Simulation summary

[hybrid DFT (HSE06)] Li₃CoS₄ in P4̄3m: calculated band gap = 2.0 eV
[r²SCAN+U] ZnCoFe₄O₈ in F4̄3m: ρ_calc = 5.23 g/cm³, formation energy with respect to competing phases = 6 meV per atom
[DFT (r2SCAN)] CaFe₆Ga₆ in Immm: volume = 14 Å^3/atom
[DFT (r2SCAN)] CrThSe₃ in Pnma: current spin polarization P (maximized over direction) = 0.0 %, maximum altermagnetic spin splitting = 0.00 eV, mean altermagnetic band splitting = 0.000 eV, energy gain of the most stable altermagnetic configuration over the lowest non-altermagnetic one = -13.5 meV per magnetic atom
[hybrid DFT (HSE06)] RbCH4(HF2) in Cmc21: calculated minimum vertical gap between the valence and conduction bands = 9.04 eV
[DFT (r2SCAN)] Ba₂InOsO₆ in Fm3̄m: volume = 14 Å^3/atom
[r²SCAN+rVV10] Tl₂CdTe₄ in I4̄2d: ρ_calc = 6.93 g/cm³, formation energy with respect to competing phases = 51 meV per atom, crystal binding energy relative to isolated atoms = 2.55 eV per atom
[PBE0] lithium metasilicate in Cmc2₁: calculated band gap = 7.9 eV
[DFT (r2SCAN)] Cu3Au-type MnPt₃: net magnetization = 1.1 μB/atom [experiment: net moment = 1.01 μB/atom (give or take 0.08, on a bulk sample)]
[DFT (PBE)] quartz-type germanium dioxide: ρ_calc = 4.02 g/cm³, formation energy with respect to competing phases = 6 meV per atom, crystal binding energy relative to isolated atoms = 4.91 eV per atom [experiment: density = 4.228 g/cm³ (α-quartz type, 298 K), cohesive energy = 4.9094 eV per atom (hexagonal, 0 K)]
[DFT (PBE)] V₂B₂As in P6₃/mmc: net magnetization = 0.0 μB/atom
[HSEsol] CsAu₅S₄ in P2/m: enthalpy of formation = -0.3 eV per atom